Calculated properties

## CaBeB$_{4}$H$_{16}$ (P-4, #81)
r2SCAN+rVV10 results
volume per atom: 8 Å³/atom

## AuGd$_{2}$Ge (Amm2, #38)
r2SCAN meta-GGA results
volume per atom: 24 Å³/atom

## Au$_{3}$Pt$_{9}$Fe$_{4}$ (P4/mmm, #123)
r2SCAN meta-GGA results
volume per atom: 15 Å³/atom

## ThCl$_{2}$F$_{2}$ (I4$_{1}$/amd, #141)
r2SCAN meta-GGA results
volume per atom: 22 Å³/atom

## Cu$_{2}$Y (Fmmm, #69), non-spin-polarized
r2SCAN meta-GGA results
volume per atom: 18 Å³/atom
observed: Cu2Y (Imma): volume 18.07 Å³/atom (diffraction)

## MoRbF$_{4}$ (Cmc2$_{1}$, #36)
r2SCAN meta-GGA results
volume per atom: 18 Å³/atom

## VCl2·2H2O (P21)
r2SCAN+rVV10 results
volume per atom: 13 Å³/atom

## BaSiO2Cl2 (P63/mmc)
r2SCAN+rVV10 results
volume per atom: 25 Å³/atom

## MgLi$_{2}$SiSe$_{4}$ (Pc, #7)
r2SCAN+rVV10 results
volume per atom: 23 Å³/atom

## Cd$_{2}$Li$_{6}$K$_{4}$S$_{7}$ (I-4m2, #119)
r2SCAN+rVV10 results
volume per atom: 21 Å³/atom

## VLiK$_{2}$Cl$_{6}$ (C2/m, #12)
r2SCAN+U+rVV10 results
volume per atom: 24 Å³/atom

## Li$_{6}$NBr$_{3}$ (Fm-3m, #225)
r2SCAN meta-GGA results
volume per atom: 18 Å³/atom
observed: volume 17.59 Å³/atom (diffraction)

## Ga$_{2}$Fe (Fmmm, #69)
r2SCAN meta-GGA results
volume per atom: 16 Å³/atom

## RuAlSr$_{2}$O$_{6}$ (Fm-3m, #225)
r2SCAN meta-GGA results
volume per atom: 11 Å³/atom

## V$_{8}$MgO$_{9}$ (P-1, #2)
r2SCAN meta-GGA results
volume per atom: 10 Å³/atom

## TiSI (Pmmn, #59)
r2SCAN+rVV10 results
volume per atom: 25 Å³/atom

## CoSbSe (Pmn21)
r2SCAN meta-GGA results
volume per atom: 19 Å³/atom

## CaZnF4 (I41/a)
r2SCAN0 results
volume per atom: 12 Å³/atom
observed: volume 13.00 Å³/atom (diffraction)

## Nb$_{2}$ZrB$_{4}$ (Immm, #71)
DFT (PBE) results
volume per atom: 11 Å³/atom

## CrNaO$_{4}$ (Cmcm, #63)
r2SCAN meta-GGA results
volume per atom: 16 Å³/atom

## RuAlO$_{4}$ (P2$_{1}$/c, #14)
r2SCAN meta-GGA results
volume per atom: 10 Å³/atom

## MnCuNaTe$_{2}$ (R3m, #160)
r2SCAN meta-GGA results
volume per atom: 26 Å³/atom

## CuCd2AlTe4 (I-4)
r2SCAN meta-GGA results
volume per atom: 31 Å³/atom

## AlNi$_{4}$Si (P-6m2, #187)
r2SCAN meta-GGA results
volume per atom: 11 Å³/atom